## Se₂Sn, isolated sheet
r2SCAN results
electron affinity (EA): 5.19 eV

## AsBO₄ (space group P2₁, #4), at 15 GPa
HSE06@PBE results
calculated smallest direct gap: 6.410 eV

## corundum-type Mg4Ta2O9 (space group P-3c1), +2.4% biaxial strain in the (11-20) plane, other dimensions held
optB88-vdW results
calculated smallest direct gap: 4.325 eV

## BaO₇SnTi₂ (space group Imma, #74)
SevenNet-0 (machine-learned potential) results
formation energy: -2.56 eV per atom

## BiSbTe3, sheet, -1.5% biaxial strain in its plane
PBE+D3 results
electron effective mass: 0.10 m0

## Cl₃Sc (space group R3̄, #148), +4.5% biaxial strain in the (0001) plane, other dimensions held
PET-OMat-S+D3(BJ) (machine-learned potential) results
softest optical mode frequency at q = 0 (negative if unstable): 70.49 cm^-1

## Cl₄MgMn, isolated sheet
PET-OMat-S (machine-learned potential) results
formation energy: -1.67 eV per atom

## AlN₆Sc₃Y₂ (space group P3m1, #156)
AM05 results
electron effective mass: 0.87 m0

## O₃RuSr (space group I4/mcm, #140), -0.8% biaxial strain in the (001) plane
PBEsol results
volume per atom: 11.8 Å^3/atom
experimental value: unstrained O3RuSr (Pnma): volume = 12.08 Å³/atom (diffraction)

## Ag₃Sb (space group Pm3̄m, #221)
revTPSS results
calculated bandgap energy: 0.00 eV
experimental value: Ag3Sb (phase not stated): band gap = 0 eV (metallic, no gap)

## C₅HfNb₃W (space group R3m, #160), +0.5% biaxial strain in the (0001) plane
MACE-MPA-0 (machine-learned potential) results
volume per atom: 11.5 Å^3/atom

## S₄Se₂Zr₃ (space group P1̄, #2), +1% biaxial strain in the (001) plane, other dimensions held
r2SCAN+D3(BJ) results
mh* (harmonic average over directions): 0.752 m0
strain energy: 2.182 meV per atom
mean in-plane stress σ∥ (positive = tensile): 1.525 GPa

## InPPt₂Y (space group P4/nmm, #129), at 10 GPa
PBEsol results
a-axis length: 4.257 Å
c-axis lattice parameter: 9.897 Å
D_calc: 11.57 g/cm^3
mean distance to the closest neighbouring atom: 2.578 Å
d_min(Pt–first shell): 2.313 Å
largest Pt–ligand distance in the first coordination shell: 2.604 Å

## FeRu (space group P4/mmm, #123), +1% uniaxial strain along [100]
PBE results
remark: doubtful
mean density of states in a window of roughly ±0.2 eV centred on EF: 1.423 states/eV per atom
mean magnitude of the group velocity on the Fermi surface: 4.260 10⁵ m/s
strain energy: 1.524 meV per atom
uniaxial stress (+ tensile, − compressive): 3.680 GPa

## HgS₂Zn (space group P3m1, #156)
Stillinger-Weber (force field) results
volume per atom: 22.3 Å^3/atom

## FeO₂Zn (space group C2/m, #12)
PBEsol results
remark: not the ground state
formation energy: -1.08 eV per atom

## GeO₄Si (space group Cmmm, #65), +3% uniaxial strain along [010]
GW (G0W0@LDA) results
calculated bandgap energy: 5.16 eV

## Bi₂GaTl (space group P4/mmm, #123), +1% biaxial strain in the (001) plane
PBEsol results
volume per atom: 27.8 Å^3/atom

## B2 AgMg (space group Pm3̄m, #221), on the lattice of AgCd
PBEsol+D3(BJ) results
mean density of states in a window of roughly ±0.2 eV centred on EF: 0.282 states/eV per atom
mean magnitude of the group velocity on the Fermi surface: 12.90 10⁵ m/s
GH: 32.77 GPa
modulus of elasticity (Hill average): 85.21 GPa
C11: 88.54 GPa
C12: 62.22 GPa
experimental value: unstrained AgMg (beta', Pm-3m): C11 = 85.35 GPa (single crystal, 200 K), C12 = 56.35 GPa (single crystal, 300 K)

## Al₂GaN₅Sc₂ (space group R3̄m, #166), on the lattice of Sc2InAl2N5
LDA results
mh* (harmonic average over directions): 0.634 m0

## NaCl-type LuSe
PBE+D3(BJ) results
mean density of states in a window of roughly ±0.2 eV centred on EF: 0.459 states/eV per atom
mean magnitude of the group velocity on the Fermi surface: 8.873 10⁵ m/s

## GaIn₃P₄ (space group Cm, #8), -1% biaxial strain in the (100) plane
PBE results
volume per atom: 24.6 Å^3/atom

## Mg5Zn2O7 (space group I4/mmm)
SevenNet-0 (machine-learned potential) results
volume per atom: 9.8 Å^3/atom

## As₃Ga₂In₄P₃ (space group Cm, #8), -1.5% biaxial strain in the (001) plane
PBEsol results
a-axis length: 17.77 Å
b-axis lattice constant: 4.065 Å
c-axis lattice parameter: 8.306 Å
D_calc: 5.206 g/cm^3
mean distance to the closest neighbouring atom: 2.478 Å
d_min(In–first shell): 2.515 Å